First-principles data

tungsten dioxide (Fddd) | DFT-LDA | mean atomic volume: 11 Å³ per atom; vs experiment: WO2 (P21/c): volume = 11.09 Å³/atom (diffraction)
Mo3WTaP5 (P3m1), substitutional boron on the phosphorus site (site 4 of 5), 1 in 20 | DFT-LDA | density of states within about 0.4 eV of the Fermi energy: 0.377 states/eV per atom
SnGeSi2O8 (Pm) | DFT (PBEsol) | mean atomic volume: 9 Å³ per atom
Ti3ZrTe4P2, neutral titanium monovacancy (site 3 of 3) in a sheet, 20-atom cell | DFT-LDA | density of states within about 0.4 eV of the Fermi energy: 0.532 states/eV per atom
ferroelectric lithium niobate, substitutional fluorine on the oxygen site, 1 in 24 | r2SCAN+D3(BJ) (remark: doubtful: a missing or small moment may come from starting with too little spin, or none) | calculated largest eigenvalue gap in the neighborhood of the Fermi level: 3.611 eV | calculated E_LUMO − E_HOMO: 0.000 eV; vs experiment: undoped LiNbO3 (R3c): band gap = 4.0 eV (approximate)
PbCdNa2 (F-43m), neutral lead-on-cadmium antisite, 32-atom cell, from the pure elements | r2SCAN meta-GGA (remark: doubtful: it includes the strain energy of another functional's geometry) | formation enthalpy: 0.4 eV
hcp cobalt | DFT (PBE) | mean atomic volume: 11 Å³ per atom; vs experiment: volume = 11.07 Å³/atom (diffraction)
ZnCdSe2 (Cm) | HSE06 hybrid DFT | calculated lowest direct band-gap energy E_dir: 1.977 eV; vs experiment: ZnCdSe2 (alloy, F-43m): band gap = 2.1 eV (experimental value quoted from Adachi's 2009 compilation)